Simulation summary

PBE+D3(BJ) predicts that Al4AsB4N4P3 (P-6m2, No. 187) has an isotropic shear modulus μ (Hill approximation) of 49.14 GPa, a polycrystalline Young's modulus (Hill) of 123.0 GPa, a stiffness matrix element C11 of 433.6 GPa, a stiffness matrix element C12 of 159.6 GPa, a stiffness matrix element C13 of 0.44 GPa and a stiffness matrix element C33 of 32.83 GPa.
EAM (force field) predicts that TaWMo (Cmmm) has a mean atomic volume of 16.4 Å3/atom.
DFT-PBEsol gives the point defect Bi_Sn (site 2 of 2) in O3PbSn2 (P4/nmm, No. 129) (1 of 8 replaced) (remark: doubtful: it includes the strain energy of another functional's geometry) a substitution energy E_sub of 1.27 eV.
BLYP predicts that the neutral point defect Va_Ru (next to 4 Nb and 8 Ru) in NbRu6Ta (P4/mmm, No. 123) (32-atom cell, chemical potentials of the pure elements) (remark: doubtful: it includes the strain energy of another functional's geometry) has an E_form of 0.95 eV.
HSE06@PBE predicts that the (1 0 0) surface plane of monoclinic AlGaO3 (11.5 Å slab) has an electron affinity χ of 2.93 eV.
r2SCAN+rVV10 gives an isolated sheet of MoS4Ta (Pmmn, No. 59) (number of layers: 2) a workfunction of 6.14 eV.
RPBE+D3 predicts that BrIO2Sb2 (P4mm, No. 99) has a conduction-band effective mass of 0.38 mₑ.
PET-OMat-S (machine-learned potential) gives the point defect Co_Si (next to 2 C) in CSi3 (P-4m2, No. 115) (1 of 24 replaced) a substitution energy E_sub of -0.76 eV.
revPBE gives the (11-20) surface plane of silicon carbide (P63/mmc, No. 194) (4.3 Å slab) (remark: doubtful) a D(E) averaged from about 0.4 eV below to about 0.4 eV above E_F of 0.441 states/eV per atom.
DFT (r2SCAN) predicts that Zr substituting for Hf in HfMo2 (Fd-3m) (1 in 8) (remark: doubtful: it includes the strain energy of another functional's geometry) has a substitution energy E_sub of 0.10 eV.
DFT-PBEsol gives the (11-20) surface plane of CuNbO3 (R-3c, No. 167) (5.1 Å slab) an ionization potential (IP) of 5.82 eV.
DFT-PBE gives the neutral point defect Va_S in SSeSn4Te2 (P2/m, No. 10) (-1.5% biaxial strain in the (001) plane of the ordered structure, 32-atom supercell) a mean radial shift ⟨Δr⟩ of the defect's first neighbours (negative if inward) of -0.057 Å and a maximum change in position of a host atom of 0.088 Å.
DFT-PBEsol gives the (0001) surface plane of phenacite-type germanium nitride (4.6 Å slab) an ionization potential (IP) of 6.14 eV.
DFT-PBEsol predicts that Ge7Si (P-43m, No. 215) has a bulk modulus B_0 of 72 GPa.
As measured, RuSi (P213) has a band gap of 0.26 eV (electrical transport). optB88-vdW gives CsCl-type ruthenium monosilicide (Pm-3m, No. 221) a calculated energy gap of 0.00 eV.
DFT (LDA) predicts that the (0 0 1) surface plane of Pd4Se (P-421c, No. 114) (8.5 Å slab) has a D(E) averaged from about 0.2 eV below to about 0.2 eV above E_F of 0.760 states/eV per atom.